First-principles data

Q: What does r2SCAN meta-GGA give for Y2LuAlO6 (space group R-3) (-1% (10-10) biaxial strain)?
A: The static permittivity is 18.8.

Q: What does GW (G0W0@PBEsol) give for BaTi2O5 (space group C2)?
A: The computed band gap is 4.19 eV.
When BaTi2O5 (C2) is measured, the optical gap is 3.4 eV (roughly, at an unstated temperature, from the optical absorption edge, on a single crystal).

Task: estimate the WC result for PbGeO4 (space group P21/c) (remark: doubtful: the gap is so narrow that the bands may be crossed or inverted).
Answer: computed band gap 0.04 eV

Q: What does r2SCAN meta-GGA give for ordered ZnS0.75Se0.25 (space group P-4m2) (at a pressure of 8 GPa)?
A: The volume is 18.6 Å³ per atom.